Calculated properties

Experiment gives Hf (P63/mmc) a volume of 22.35 Å³/atom (diffraction).
Q: What does DFT-PBE give for alpha-hafnium?
A: The volume is 22.6 Å³/atom.

Experimentally, unstrained AlSb (F-43m) has a volume of 28.86 Å³/atom (diffraction).
Q: What does PBE+SOC give for cubic aluminum antimonide ((001) biaxial strain, ε = +1.5%)?
A: The volume is 30.7 Å³/atom.

Task: estimate the DFT-PBE result for tetragonal NbSiC2 (P-4m2).
Answer: volume 12.5 Å³/atom

Task: estimate the MACE-MPA-0 (machine-learned potential) result for tetragonal MoTaNbC3 (I4mm).
Answer: volume 11.1 Å³/atom